{"formula": "Sn2PbTe3", "sg": "P-3m1, #164", "xc": "PET-MAD-S 1.6 (machine-learned potential)", "formation energy [eV atom⁻¹]": -0.36}
{"formula": "Li2GeMoO6", "sg": "R-3, #148", "case": "under +3% shear between [11-20] and [1-100]", "xc": "DFT (PBEsol)", "static εr": 47.7}
{"formula": "LaPb2TaO6", "sg": "Amm2", "xc": "r2SCAN+rVV10", "cell volume per atom [Å^3/atom]": 17.4}
{"formula": "Ga2AlSb3", "sg": "P3m1, #156", "xc": "DFT (r2SCAN)", "me* [m0]": 0.05}
{"formula": "LiScCo4Se8", "sg": "F-43m", "xc": "hybrid DFT (HSE06)", "theoretical energy gap [eV]": 1.67}
{"formula": "InGaAlP3", "sg": "Cm", "case": "+0.5% uniaxial strain along [010]", "xc": "PBE+D3(BJ)", "direction-averaged hole mass mh (harmonic mean) [m0]": 0.246}
{"formula": "Cu2InGaSe4", "sg": "I-42m, #121", "case": "uniaxial strain ∥ [001]: +2.25%", "xc": "AM05", "E_strained − E_unstrained [meV/atom]": 1.450, "axial stress under uniaxial loading (tensile positive) [GPa]": 0.910}
{"formula": "Hg2Be3S2Se3", "sg": "R3m, #160", "xc": "PET-OMat-S (machine-learned potential)", "cell volume per atom [Å^3/atom]": 20.8}
{"formula": "silver", "xc": "GFN1-xTB (tight binding)", "G_Hill [GPa]": 24.80, "E_Hill [GPa]": 69.35, "elastic stiffness coefficient c11 [GPa]": 134.6, "elastic stiffness coefficient c12 [GPa]": 102.7, "elastic stiffness coefficient c44 [GPa]": 33.34, "polycrystalline Poisson's ratio ν (Hill average)": 0.398, "measured": "shear modulus = 30.3 GPa (293 K, isotropic aggregate), Young's modulus = 76 GPa (fcc, 293 K), C11 = 124 GPa (single crystal, 300 K), C12 = 93.4 GPa (fcc, 298 K), C44 = 43.7 GPa (single crystal), Poisson's ratio = 0.366 (300 K)"}
{"formula": "HfCrNO", "sg": "R3m, #160", "xc": "DFT (PBE)", "density of states within about 0.2 eV of the Fermi energy [states/eV per atom]": 0.414, "average vF [10⁵ m/s]": 2.564, "spin polarisation near the Fermi level [%]": -95.60, "max. atomic spin moment ms [Bohr magnetons]": 0.966}
{"formula": "β-copper pyrophosphate", "xc": "DFT (PBEsol)", "a-axis lattice constant [angstrom]": 6.976, "unit-cell edge length b [angstrom]": 8.131, "c [angstrom]": 4.583, "calculated density [g/cm3]": 4.102, "average nearest-neighbor distance ⟨dNN⟩ [angstrom]": 1.604, "β (conventional cell) [°]": 110.3, "measured": "Cu2P2O7 (C2/c): density = 4.15 g/cm³"}
{"formula": "SnSiO4", "sg": "Cmmm", "case": "on the lattice of GeSiO4", "xc": "DFT-LDA", "lowest Γ-point phonon frequency excluding acoustic modes (imaginary reported as negative) [cm⁻¹]": -148.0, "mean high-frequency relative permittivity": 3.595}
{"formula": "KBiHf2O6", "sg": "I-42m, #121", "xc": "DFT (r2SCAN)", "formation energy [eV atom⁻¹]": -2.83}
{"formula": "Al3InP4", "sg": "P-43m, #215", "case": "-0.5% (001) biaxial strain", "xc": "PBE+D3", "cell volume per atom [Å^3/atom]": 21.7}
{"formula": "KTiPI", "sg": "R3m, #160", "xc": "DFT (PBEsol)", "theoretical energy gap [eV]": 0.00}
{"formula": "CoNi7Al8", "sg": "Pmmm, #47", "xc": "DFT (PBEsol)", "density of states within about 0.4 eV of the Fermi energy [states/eV per atom]": 0.477, "spin polarisation near the Fermi level [%]": -2.06, "max. atomic spin moment ms [Bohr magnetons]": 0.397}
{"formula": "PbSi4Ge5", "sg": "I-4m2, #119", "xc": "PET-OMAD-S (machine-learned potential)", "lowest Γ-point phonon frequency excluding acoustic modes (imaginary reported as negative) [cm⁻¹]": 22.80}
{"formula": "Bi2RuFeO6", "sg": "Pmm2, #25", "xc": "PBE+U", "remark": "doubtful", "density of states within about 0.2 eV of the Fermi energy [states/eV per atom]": 0.300, "spin polarisation near the Fermi level [%]": -13.84, "max. atomic spin moment ms [Bohr magnetons]": 3.975}
{"formula": "PbCr2SnO6", "sg": "P4mm, #99", "xc": "rev-vdW-DF2", "density of states within about 0.2 eV of the Fermi energy [states/eV per atom]": 0.397, "spin polarisation near the Fermi level [%]": 100, "max. atomic spin moment ms [Bohr magnetons]": 2.060}
{"formula": "NaFeNb2O6", "sg": "P4/mmm, #123", "xc": "DFT (PBEsol)", "density of states within about 0.2 eV of the Fermi energy [states/eV per atom]": 0.604, "spin polarisation near the Fermi level [%]": -72.58, "max. atomic spin moment ms [Bohr magnetons]": 3.170}
{"formula": "AlBNP", "sg": "Cm, #8", "xc": "DFT (r2SCAN)", "cell volume per atom [Å^3/atom]": 12.0}
{"formula": "trigonal selenium", "sg": "P3221, #154", "case": "+1.6% (10-10) biaxial strain", "xc": "vdW-DF-cx", "cell volume per atom [Å^3/atom]": 24.5, "measured": "unstrained Se (P3221): volume = 27.10 Å³/atom (diffraction)"}
{"formula": "ZrSnS2Se2", "sg": "Pm, #6", "case": "+2.4% (100) biaxial strain", "xc": "DFT-LDA", "E_strained − E_unstrained [meV/atom]": 8.620, "mean in-plane stress σ∥ (positive = tensile) [GPa]": 2.406}
{"formula": "Li8TiGeO8", "sg": "Amm2, #38", "xc": "DFT-LDA", "remark": "doubtful", "direction-averaged hole mass mh (harmonic mean) [m0]": 2.315}
{"formula": "Al2PSb", "sg": "R3m, #160", "case": "-1% (0001) biaxial strain", "xc": "DFT (PBE)", "strain component in the direction normal to (0001) [%]": 0.502}
{"formula": "HfVN2", "sg": "P-6m2, #187", "xc": "PET-OMat-S (machine-learned potential)", "cell volume per atom [Å^3/atom]": 10.1}
{"formula": "LaAuGa3", "sg": "I-4m2, #119", "xc": "PET-MAD-S 1.6 (machine-learned potential)", "elastic stiffness coefficient c44 [GPa]": 29.00, "polycrystalline Poisson's ratio ν (Hill average)": 0.321, "longitudinal acoustic velocity (polycrystalline average) [km/s]": 3.732, "polycrystalline transverse sound velocity [km/s]": 1.917, "θD from elastic constants [K]": 234.8}
{"formula": "ZrSSe", "case": "sheet, on the lattice of SnSSe", "xc": "HSE06@PBE", "remark": "doubtful", "CBM depth below vacuum [eV]": 4.66}
{"formula": "TiMoCo4", "sg": "F-43m, #216", "case": "uniaxial strain ∥ [111]: +1%", "xc": "optB88-vdW", "density of states within about 0.2 eV of the Fermi energy [states/eV per atom]": 1.761}
{"formula": "Y3Sb3V2O14", "sg": "C2, #5", "xc": "PBE+U", "a-axis lattice constant [angstrom]": 12.43, "unit-cell edge length b [angstrom]": 7.430, "c [angstrom]": 7.253, "β (conventional cell) [°]": 123.2}
{"formula": "Pd5PtGeSi2", "sg": "Amm2, #38", "xc": "DFT (r2SCAN)", "theoretical energy gap [eV]": 0.00}
{"formula": "TiVO4", "sg": "Pmmm, #47", "case": "-0.5% (001) biaxial strain", "xc": "DFT (r2SCAN)", "density of states within about 0.4 eV of the Fermi energy [states/eV per atom]": 0.308, "spin polarisation near the Fermi level [%]": 99.59, "max. atomic spin moment ms [Bohr magnetons]": 1.105}